First-principles data

- LaFeNi4 [P-6m2, #187], +1.5% biaxial strain in the (0001) plane: GGA-PBEsol density of states within about 0.2 eV of the Fermi level 1.010 states/eV per atom, spin polarisation near the Fermi level -53.83 %, largest spin moment on one atom 2.563 μB, energy relative to the unstrained cell 3.726 meV/atom, mean in-plane stress, positive in tension 3.163 GPa; vs lab value: unstrained LaFeNi4 (alloy, P6/mmm): ordered moment = 2.11 μB (for Fe, 20 K, neutron powder diffraction)
- WC-type vanadium nitride [P-6m2, #187], +2% uniaxial strain along [1-100]: rSCAN density of states within about 0.2 eV of the Fermi level 0.111 states/eV per atom
- AgCuSn [P3m1, #156]: LDA density of states within about 0.2 eV of the Fermi level 0.323 states/eV per atom
- ThPd2H2 [P6/mmm, #191]: MS2 density of states within about 0.2 eV of the Fermi level 0.429 states/eV per atom
- Pt2Cu3 [I4/mmm, #139]: GGA-PBEsol density of states within about 0.2 eV of the Fermi level 0.637 states/eV per atom
- Cu2NiSn [F-43m, #216], at 10 GPa: GGA-PBEsol density of states within about 0.2 eV of the Fermi level 0.365 states/eV per atom, mean Fermi velocity 8.770 10⁵ m/s
- CdCuS2 [P3m1, #156]: r²SCAN density of states within about 0.2 eV of the Fermi level 0.525 states/eV per atom, mean Fermi velocity 3.693 10⁵ m/s
- CrPtS4 [P2/m, #10], -0.75% uniaxial strain along [001]: GGA-PBE density of states within about 0.2 eV of the Fermi level 0.432 states/eV per atom, spin polarisation near the Fermi level 31.21 %, largest spin moment on one atom 2.928 μB